At the r2SCAN+U level, Pb2MnTiO6 (lead manganese titanium oxide) [#107] shows a maximum on-site magnetic moment of 2.50 μB, a spontaneous magnetization of 0.00 T and a magnetic energy difference ΔE = E_other − E_FM (lowest-energy other order) of -13 meV per magnetic atom. According to r2SCAN meta-GGA, the La-Ni-Pd compound LaNi4Pd8 [#139] has a maximum on-site magnetic moment of 0.97 μB, a spontaneous magnetization of 0.28 T, a Fermi-level spin polarization magnitude of 65 % and a magnetic energy difference ΔE = E_other − E_FM (lowest-energy other order) of 36 meV per magnetic atom. At the r2SCAN meta-GGA level, VCrAlB2 (vanadium chromium aluminum boride) [#63] shows a maximum on-site magnetic moment of 1.43 μB, a spontaneous magnetization of 0.00 T, a Fermi-level spin polarization magnitude of 0.00 % and a magnetic energy difference ΔE = E_other − E_FM (lowest-energy other order) of -27 meV per magnetic atom. At the r2SCAN meta-GGA level, Re2IrAl3Ge2 (rhenium iridium aluminum germanide) [#99] (remark: the magnetic order is undecided) shows a maximum on-site magnetic moment of 0.11 μB, a spontaneous magnetization of 0.01 T, a Fermi-level spin polarization magnitude of 13 % and a magnetic energy difference ΔE = E_other − E_FM (lowest-energy other order) of 0.0 meV per magnetic atom. At the r2SCAN+U level, VO2 [Pmma] shows a maximum on-site magnetic moment of 0.85 μB, a spontaneous magnetization of 0.39 T and a magnetic energy difference ΔE = E_other − E_FM (lowest-energy other order) of 5 meV per magnetic atom. According to r2SCAN+U, TbCuO3 (terbium copper oxide) [#62] (remark: 4f moments left out) has a maximum on-site magnetic moment of 0.84 μB and a spontaneous magnetization of 0.00 T. According to r2SCAN+U, TaVO4 [Cmmm] has a maximum on-site magnetic moment of 1.54 μB, a spontaneous magnetization of 0.00 T and a magnetic energy difference ΔE = E_other − E_FM (lowest-energy other order) of -5.8 meV per magnetic atom. At the r2SCAN+U level, TiNbO4 (titanium niobium oxide) [#15] (remark: the magnetic order is undecided) shows a maximum on-site magnetic moment of 0.78 μB, a spontaneous magnetization of 0.18 T and a magnetic energy difference ΔE = E_other − E_FM (lowest-energy other order) of 0.3 meV per magnetic atom. At the HSE06 hybrid DFT level, MnO2 (manganese oxide) [#60] shows a maximum on-site magnetic moment of 2.52 μB, a spontaneous magnetization of 0.00 T and a magnetic energy difference ΔE = E_other − E_FM (lowest-energy other order) of -16 meV per magnetic atom. As measured, MnO2 (P42/mnm) has an ordered moment of 2.34 μB (for Mn). According to r2SCAN meta-GGA, SrOs4B4 (strontium osmium boride) [#86] (remark: the magnetic order is undecided) has a maximum on-site magnetic moment of 0.12 μB, a spontaneous magnetization of 0.07 T, a Fermi-level spin polarization magnitude of 11 % and a magnetic energy difference ΔE = E_other − E_FM (lowest-energy other order) of 1 meV per magnetic atom. At the r2SCAN meta-GGA level, KCo2S2 (potassium cobalt sulfide) [#139] (remark: the magnetic order is undecided) shows a maximum on-site magnetic moment of 2.20 μB, a spontaneous magnetization of 0.00 T, a Fermi-level spin polarization magnitude of 0.00 % and a magnetic energy difference ΔE = E_other − E_FM (lowest-energy other order) of -1 meV per magnetic atom. According to r2SCAN+U, WSi2O6 [#121] has a maximum on-site magnetic moment of 0.82 μB, a spontaneous magnetization of 0.00 T and a magnetic energy difference ΔE = E_other − E_FM (lowest-energy other order) of -10 meV per magnetic atom. According to r2SCAN meta-GGA, Tc2CuIn8 [P4/mmm] has a maximum on-site magnetic moment of 0.55 μB, a spontaneous magnetization of 0.04 T, a Fermi-level spin polarization magnitude of 30 % and a magnetic energy difference ΔE = E_other − E_FM (lowest-energy other order) of 20 meV per magnetic atom. According to r2SCANh, Ca2CrVO6 [P21/c] has a maximum on-site magnetic moment of 2.30 μB, a spontaneous magnetization of 0.00 T and a magnetic energy difference ΔE = E_other − E_FM (lowest-energy other order) of -33 meV per magnetic atom. At the DFT (PBEsol) level, SiB6 [#166] shows a maximum on-site magnetic moment of 0.08 μB, a spontaneous magnetization of 0.09 T and a Fermi-level spin polarization magnitude of 19 %. At the r2SCAN meta-GGA level, Ba3Ru2O10 [Cm] (remark: the magnetic order is undecided) shows a maximum on-site magnetic moment of 0.43 μB, a spontaneous magnetization of 0.06 T and a magnetic energy difference ΔE = E_other − E_FM (lowest-energy other order) of 0.0 meV per magnetic atom. At the r2SCAN meta-GGA level, La2AcRhO7 (lanthanum actinium rhodium oxide) [#63] (remark: the magnetic order is undecided) shows a maximum on-site magnetic moment of 0.90 μB, a spontaneous magnetization of 0.14 T and a magnetic energy difference ΔE = E_other − E_FM (lowest-energy other order) of 0.0 meV per magnetic atom. According to r2SCAN meta-GGA, the Co-Be compound CoBe2 [#189] (remark: the magnetic order is undecided) has a maximum on-site magnetic moment of 1.15 μB, a spontaneous magnetization of 0.48 T, a Fermi-level spin polarization magnitude of 5 % and a magnetic energy difference ΔE = E_other − E_FM (lowest-energy other order) of 1 meV per magnetic atom. At the r2SCAN meta-GGA level, Sr4Re6O19 (strontium rhenium oxide) [#201] (remark: the magnetic order is undecided) shows a maximum on-site magnetic moment of 0.32 μB, a spontaneous magnetization of 0.00 T, a Fermi-level spin polarization magnitude of 0.00 % and a magnetic energy difference ΔE = E_other − E_FM (lowest-energy other order) of -4 meV per magnetic atom. According to r2SCAN meta-GGA, PrAc2RhO7 (praseodymium actinium rhodium oxide) [#63] (remark: 4f moments left out; the magnetic order is undecided) has a maximum on-site magnetic moment of 0.87 μB, a spontaneous magnetization of 0.14 T and a magnetic energy difference ΔE = E_other − E_FM (lowest-energy other order) of 1 meV per magnetic atom. At the r2SCAN meta-GGA level, VFe3 [Fm-3m] shows a maximum on-site magnetic moment of 2.68 μB, a spontaneous magnetization of 1.31 T and a Fermi-level spin polarization magnitude of 26 %. At the r2SCAN+U level, Ta2VO6 (tantalum vanadium oxide) [#60] shows a maximum on-site magnetic moment of 2.18 μB, a spontaneous magnetization of 0.00 T and a magnetic energy difference ΔE = E_other − E_FM (lowest-energy other order) of -41 meV per magnetic atom. At the r2SCAN+D3 level, BiZrTe3 (bismuth zirconium telluride) [#160] (remark: the magnetic order is undecided) shows a maximum on-site magnetic moment of 0.19 μB, a spontaneous magnetization of 0.03 T, a Fermi-level spin polarization magnitude of 33 % and a magnetic energy difference ΔE = E_other − E_FM (lowest-energy other order) of 3 meV per magnetic atom. According to r2SCAN meta-GGA, the Fe-Ni compound Fe3Ni2 [#139] has a maximum on-site magnetic moment of 2.96 μB, a spontaneous magnetization of 2.02 T, a Fermi-level spin polarization magnitude of 60 % and a magnetic energy difference ΔE = E_other − E_FM (lowest-energy other order) of 63 meV per magnetic atom. As measured, Fe0.6Ni0.4 (alloy, Fm-3m) has an ordered moment of 2.44 μB (polycrystal, for Fe, 298 K, disordered, neutron scattering). As measured, Fe0.6Ni0.4 (alloy, L1_0, P4/mmm) has a saturation magnetisation of 1.847 T (film, partially ordered, alternate monolayer deposition).